Simulation summary

r²SCAN+rVV10 predicts that triclinic MoSi6PSe8S8 (P1, no. 1) (remark: the magnetic order is undecided) has a largest site-resolved magnetic moment of 0.66 μB, a magnetization of 0.02 T and a FM stabilisation energy against the most favourable competing order of 0.0 meV per magnetic atom.
G0W0@r²SCAN (with r²SCAN's spin-orbit coupling added) gives tetragonal AlZn2AgSe4 (I-42m, no. 121) a calculated min. direct gap (G0W0, incl. SOC) of 2.44 eV and a calculated E_g,dir − E_g (G0W0+SOC) of 0.00 eV.
HSE06 hybrid DFT predicts that rhombohedral Ca3Ba2Rb2H12 (R-3, no. 148) has a calculated energy band gap of 3.97 eV.
r²SCAN+rVV10 gives cubic AcSb (Fm-3m, no. 225) a K_0 of 54 GPa.
a learned potential, on slabs that it relaxed and DFT didn't predicts that rhombohedral IrLaK3O6 (R-3c, no. 167) has an average surface energy of the equilibrium crystal shape from slabs relaxed with a machine-learned potential rather than DFT of 0.54 J/m^2, a relative area of the predominant {hkl} family on the equilibrium crystal shape (ECS), from MLIP-optimized slabs without DFT reoptimization of 70 %, a Wulff shape flatness (MLIP-relaxed slabs, no DFT relaxation) of 1, an equilibrium morphology elongation (slabs optimised with an ML potential, not with DFT) of 2.71 and an ECS sphericity from MLFF-relaxed slabs without DFT relaxation of 0.83.
r2SCAN meta-GGA gives a H interstitial defect in hexagonal Ni6GeSi2 (P-62m, no. 189) a binding energy of an extra hydrogen atom to the host lattice of -0.57 eV, a partial atomic volume of a single added H atom of 4.6 Å^3 and a change in total magnetic moment of the cell on adding one H atom of 0.00 μB.
r2SCAN meta-GGA gives orthorhombic Pt3Co2Fe (Cmmm, no. 65) a ΔE_f of -0.23 eV per atom.
HSE06 hybrid DFT gives tetragonal TaNaCs2Te4 (P4_2/nnm, no. 134) a calculated energy band gap of 1.67 eV.
r2SCAN meta-GGA predicts that tetragonal RhPt2O6 (P4_2/mnm, no. 136) has an average volume per atom of 10.7 Å³ per atom.
r²SCAN+rVV10 predicts that tetragonal Be2Cu3B3Te8 (P-4, no. 81) has a magnetization M of 0.00 μ_B/atom.
r2SCAN meta-GGA gives hexagonal CuLaGe (P-6m2, no. 187) an average volume per atom of 22.0 Å³ per atom.
r²SCAN+rVV10 gives hexagonal Ga2La2I (P6_3/mmc, no. 194) a modulus of elasticity in shear of 37 GPa and a Young modulus of 91 GPa.
r²SCAN+rVV10 gives a (001)-oriented triclinic NaSi3BO8 surface (P-1, no. 2) an IE (semilocal DFT) of 8.41 eV and an electron affinity E_ea calculated with a semilocal XC functional of 2.41 eV.
HSE06 hybrid DFT predicts that tetragonal ThBe4O6 (I-42m, no. 121) has a calculated minimum direct energy gap of 5.76 eV and a calculated E_gap with SO coupling of 5.55 eV.
r²SCAN+U predicts that hexagonal TiO (P-62m, no. 189) has a volumetric mass density of 5.06 g/cc, a formation energy with respect to competing phases of 13 meV per atom and a DOS(E_F) of 0.10 per eV per atom. Experiment gives TiO (phase not stated) a density of 4.88 g/cm³.
vdW-DF3-opt2 gives monoclinic Tl2Ge5S6 (P2_1/c, no. 14) a ΔE_f of -0.32 eV per atom.
HSE06 hybrid DFT gives trigonal InScAu2O4 (P-3m1, no. 164) a ΔE_f of -1.66 eV per atom.
PBE0 predicts that triclinic Lu8Si4O21 (P1, no. 1) has a calculated minimum direct energy gap of 6.90 eV, a volumetric mass density of 7.26 g/cc and a formation energy with respect to competing phases of 40 meV per atom.
r2SCAN meta-GGA predicts that BaCaZn2Ga2O7 (Pna21) has a volumetric mass density of 5.23 g/cc, a formation energy with respect to competing phases of -22 meV per atom and an E_coh of 4.82 eV per atom.
the study of adsorption in HSE06 (starting from r²SCAN+rVV10's structures) predicts that a (100)-oriented monoclinic AlGa5Ta2 surface (P2_1, no. 4) has a C adsorption energy (HSE06) of 2.88 eV.
HSE06 hybrid DFT gives mullite-type Ga4Bi2O9 a calculated minimum direct energy gap of 4.39 eV, a calculated E_gap with SO coupling of 4.17 eV, a volumetric mass density of 7.10 g/cc and a formation energy with respect to competing phases of -22 meV per atom. Measurements on Ga4Bi2O9 (Pbam) find a band gap of 2.75 eV (powder).
r2SCAN meta-GGA gives MgCdSn2As4 (I-4) a volumetric mass density of 5.00 g/cc, a formation energy with respect to competing phases of 0 meV per atom and an E_coh of 2.91 eV per atom.
HSE06 hybrid DFT gives tetragonal Al7FeAg16B8O32 (I-4, no. 82) a calculated energy band gap of 2.20 eV.
r2SCAN meta-GGA predicts that a (0001)-oriented trigonal Ti6Au3N4 surface (P3m1, no. 156) has a r2SCAN energy change on adsorption of H2O without dissociation of -0.26 eV.